DFT-r2SCAN run on CaCu2Se3SiTe (No. 40) (remark: doubtful) finished: directionally averaged hole effective mass (harmonic mean) = 0.371 m_e
DFT-PBEsol run on BiInSb2Te6 (Imm2) finished: cell volume per atom = 31.2 Å3/atom
HSE06+D3(BJ) run on C10H4Br2N4S4 (No. 14), at 2 GPa finished: cell volume per atom = 13.3 Å3/atom [measured: C10H4Br2N4S4 (P21/c) at ambient pressure: volume = 15.41 Å³/atom (296 K, diffraction)]
DFT-PBEsol run on HgIn2S4 (No. 82) finished: formation energy = -0.46 eV atom⁻¹
r2SCAN+D3(BJ) run on C16H30Si2 (No. 2), at 1 GPa (remark: doubtful) finished: electron band mass = 5.04 m_e
HSEsol run on CrP4V3 (No. 6), +2% biaxial strain in the (001) plane finished: cell volume per atom = 12.6 Å3/atom
PBEsol0 run on ordered In0.5Ga0.5As (No. 156) finished: computed minimum direct band gap = 1.088 eV [measured: In0.5Ga0.5As (alloy, F-43m): band gap = 0.72 eV (polycrystal, 300 K, direct, n = 5e16 to 2.5e18 cm-3, photoconductivity)]
r2SCAN+rVV10 run on Se6TiWZr (No. 8) finished: computed energy gap = 0.00 eV
DFT-HSE06 run on CGeSn (No. 109) finished: computed energy gap = 0.00 eV
evGW@r2SCAN run on C2H12F6N6Ti (No. 12) finished: computed energy gap = 8.78 eV
DFT (LDA) run on Sn2Te3 (No. 166), +2.4% biaxial strain in the (0001) plane finished: DOS near E_F (about ±0.2 eV) = 0.519 states/eV per atom, mean biaxial stress (tension positive) = 0.707 GPa
DFT-HSE06 run on B3CsS5 (No. 1), +3% uniaxial strain along [100], other dimensions held finished: average distance from each atom to its closest neighbor = 2.018 Å, smallest first-neighbour distance of cesium = 3.600 Å, longest Cs–X distance (X = first-shell neighbor) = 4.438 Å
PET-MAD-S 1.6+D3(BJ) (machine-learned potential) run on O8SiSrV2 (No. 164) finished: bulk elastic modulus = 93 GPa
PET-OMAD-S (machine-learned potential) run on SrPt4Sn (F-43m) finished: Voigt–Reuss–Hill shear modulus = 11.10 GPa, aggregate Young's modulus Y (VRH) = 32.48 GPa, c11 = 200.3 GPa, c12 = 117.1 GPa, c44 = 2.53 GPa, Hill-averaged Poisson ratio = 0.463
PET-OMat-S (machine-learned potential) run on Ta11Cr (Cmmm) finished: cell volume per atom = 17.8 Å3/atom
DFT-PBEsol run on CdMg2Ti (No. 123) (remark: without LO-TO splitting) finished: highest phonon wavenumber at q = 0 (without LO–TO splitting) = 296 1/cm
DFT-HSE06 run on Zr4CoSi4 (C2/m) (remark: doubtful: it includes the strain energy of another functional's geometry) finished: formation energy = -0.93 eV atom⁻¹
DFT-PBEsol run on SSnSr3 (No. 221) finished: bulk elastic modulus = 35 GPa
DFT-r2SCAN run on Al2Hf2O7 (C2/m) finished: directionally averaged hole effective mass (harmonic mean) = 1.674 m_e
DFT-r2SCAN run on F6MgSn (No. 225) finished: cell volume per atom = 15.2 Å3/atom
DFT-PBEsol run on CaCuRuSi2 (No. 119), -1% biaxial strain in the (001) plane (remark: doubtful) finished: strain energy E_s = 1.573 meV atom⁻¹
evGW0@r2SCAN run on CaMgRb2Sb2 (No. 115), +0.5% uniaxial strain along [001] finished: computed energy gap = 2.21 eV
DFT-r2SCAN run on AlNd2Ru2 (No. 71), at 5 GPa finished: magnetic moment = 1.26 Bohr magnetons per atom
DFT (LDA) run on ScGeSbTe4 (R3m) finished: DOS near E_F (about ±0.2 eV) = 0.121 states/eV per atom
MACE-MPA-0 (machine-learned potential) run on Ba5C6Y (No. 12) finished: formation energy = 1.11 eV atom⁻¹
DFT-HSE06 run on InLa2Pd6 (No. 164) finished: bulk elastic modulus = 98 GPa
DFT-PBEsol run on HgVF6 (R-3) finished: cell volume per atom = 14.1 Å3/atom
DFT-r2SCAN run on Al4AsN2Sb (No. 156) finished: DOS near E_F (about ±0.2 eV) = 0.257 states/eV per atom
DFT (LDA) run on Ag2Sn3GeTe6 (C2/m) finished: computed energy gap = 0.00 eV
DFT-r2SCAN run on Hf5SSe3 (No. 8), on the lattice of Ti5Se3S finished: average distance from each atom to its closest neighbor = 2.593 Å, Hf-site bond distance averaged over the first neighbor shell = 2.732 Å
PET-MAD-S 1.6 (machine-learned potential) run on Nb3W3Zr2 (No. 71) finished: formation energy = 0.07 eV atom⁻¹
DFT-r2SCAN run on NaCl-type SSn, at 4.5 GPa finished: cell volume per atom = 22.9 Å3/atom [measured: SSn (Fm-3m) at ambient pressure: volume = 24.39 Å³/atom (diffraction)]